First-principles data

Q: What does PBEsol give for ScSiGeNbO8 (space group I-4m2, #119)?
A: The volume per atom is 10.8 Å³ per atom.

Task: estimate the PW91 result for zinc-blende TaN (space group F-43m).
Answer: volume per atom 13.5 Å³ per atom
Experiment gives TaN (P6/mmm) a volume of 11.28 Å³/atom (diffraction).

Task: estimate the PET-OMAD-S (machine-learned potential) result for wurtzite ZnO (under uniaxial strain of -1% in the [0001] direction).
Answer: volume per atom 11.8 Å³ per atom
In experiments on unstrained ZnO (P63mc), the volume is 11.90 Å³/atom (293 K, diffraction).

Q: What does rev-vdW-DF2 give for B6N5P (space group R32, #155)?
A: The volume per atom is 10.0 Å³ per atom.